alpha-zinc orthovanadate by DSH → computed largest energy gap near the Fermi level 5.873 eV, computed E_gap (HOMO-LUMO) 5.873 eV; vs lab value: band gap 2.96 eV (powder, UV-vis absorption edge with integrating sphere)
FrY₂F₇ in Cmmm, neutral F vacancy (V_{F}) (site 1 of 3), 30 atoms per supercell by DFT-HSE06 → computed largest energy gap near the Fermi level 6.288 eV, computed E_gap (HOMO-LUMO) 1.236 eV, total spin moment m_s of the cell 1 μB, maximum spin magnetic moment on a single atom 0.051 μB
BaAgBiTe₃ in P2₁/m by DFT-HSE06 → computed largest energy gap near the Fermi level 1.259 eV, computed E_gap (HOMO-LUMO) 1.259 eV
Hf₂Sn₃S₁₀ in P3̄m1, neutral S vacancy (V_{S}) (site 4 of 5), 45 atoms per supercell by rev-vdW-DF2 → computed largest energy gap near the Fermi level 0.624 eV, computed E_gap (HOMO-LUMO) 0.624 eV
KNaEuNbO5 in P4/nmm, Ru substituting for Nb, 1 in 4 by DFT-r2SCAN → computed largest energy gap near the Fermi level 0.976 eV, computed E_gap (HOMO-LUMO) 0.000 eV
high-temperature barium metasilicate, Se at the O position (Se_{O}) (site 2 of 3), 1 in every 24 substituted by r²SCAN0+SOC → computed largest energy gap near the Fermi level 6.196 eV, computed E_gap (HOMO-LUMO) 6.196 eV
ZnTe in P6422, Be substituting for Zn, 1 in 12 by DFT-HSE06 → computed largest energy gap near the Fermi level 1.408 eV, computed E_gap (HOMO-LUMO) 1.408 eV; vs lab value: undoped ZnTe (F-43m): band gap 2.26 eV (298 K)
KLaTi₂O₆ in Imm2, P at the O position (P_{O}) (site 2 of 3), 1 in every 24 substituted by DFT-PBEsol → computed largest energy gap near the Fermi level 0.524 eV, computed E_gap (HOMO-LUMO) 0.524 eV
In₂Ga₄BP₇ in Cm by DFT-HSE06 → computed largest energy gap near the Fermi level 1.468 eV, computed E_gap (HOMO-LUMO) 1.468 eV
RbC2N2I3 in Pmmn, neutral N vacancy, 32-atom cell by mBEEF → computed largest energy gap near the Fermi level 1.075 eV, computed E_gap (HOMO-LUMO) 0.908 eV
tetragonal lead titanate in P4mm, vanadium at the Ti position, dopant: V, 25% by r²SCAN+rVV10 (remark: doubtful: it relaxed to a cell whose proportions differ from the given one's by over 8%) → computed largest energy gap near the Fermi level 1.248 eV, computed E_gap (HOMO-LUMO) 1.248 eV
ordered Mg₀.₅Cd₀.₂₅Zn₀.₂₅S in I4̄2m by DFT-HSE06 → computed largest energy gap near the Fermi level 3.465 eV, computed E_gap (HOMO-LUMO) 3.465 eV
In₂Ga₃P₃S₃ in Pm, neutral S vacancy (V_{S}) (2-fold site), 33 atoms per supercell by HSEsol → computed largest energy gap near the Fermi level 1.458 eV, computed E_gap (HOMO-LUMO) 1.458 eV
cinnabar-type cadmium telluride in P3₁21, vanadium at the Cd position, 1 in every 12 substituted by DFT-HSE06 → computed largest energy gap near the Fermi level 1.098 eV, computed E_gap (HOMO-LUMO) 1.098 eV, total spin moment m_s of the cell 3 μB, maximum spin magnetic moment on a single atom 2.680 μB; vs lab value: undoped CdTe (zinc blende, F-43m): band gap 1.5 eV
wurtzite-stannite Cu₂HgSiSe₄, Fe at the Cu position (Fe_{Cu}), 1 in every 8 substituted by DFT-HSE06 → computed largest energy gap near the Fermi level 0.454 eV, computed E_gap (HOMO-LUMO) 0.289 eV, total spin moment m_s of the cell 3 μB, maximum spin magnetic moment on a single atom 2.847 μB
pyrochlore Tl₂Pt₂O₇ by r²SCAN+rVV10 → computed largest energy gap near the Fermi level 1.085 eV, computed E_gap (HOMO-LUMO) 1.085 eV